Computed values

| compound | symmetry | case | theory | remark | result | measured |
|---|---|---|---|---|---|---|
| Rb4AlGa3Si2Ge2 | Imm2 | - | evGW@r2SCAN | - | calculated energy gap 0.24 eV | - |
| MgSb2 | Pna2_1 | - | HISS+SOC | - | calculated energy gap 1.60 eV | - |
| Bi4As2Se3S | Cm | - | vdW-DF-cx | doubtful: it includes the strain energy of another functional's geometry | formation enthalpy -0.24 eV per atom | - |
| CuInAl3GaO8 | R3m | under biaxial strain of -1.5% in the (0001) plane | TASK | - | calculated energy gap 0.74 eV | - |
| hexagonal La2O3 | P-3m1 | -3% uniaxial strain along [11-20] | GGA-PBEsol | without LO-TO splitting | highest phonon wavenumber at q = 0 (without LO–TO splitting) 441 cm^-1 | unstrained La2O3 (P-3m1): highest zone-centre phonon 408 cm⁻¹ (single crystal, Raman spectroscopy) |
| VW2MoSi8 | Pmmm | - | GGA-PBEsol | - | ΘD (elastic) 655.6 K | - |
| SrMgBiH | P4/nmm | - | vdW-DF3-opt1 | - | calculated minimum direct energy gap 0.911 eV | - |
| PdNi2AgCu2 | Cmmm | - | r2SCAN meta-GGA | - | lowest ω_opt(Γ) (< 0 if imaginary) -62.67 cm^-1 | - |